Experiment gives CdS (F-43m) a volume of 24.81 Å³/atom (diffraction).
Task: estimate the r²SCAN+rVV10 result for zinc-blende cadmium monosulfide.
Answer: average volume per atom 25 A^3/atom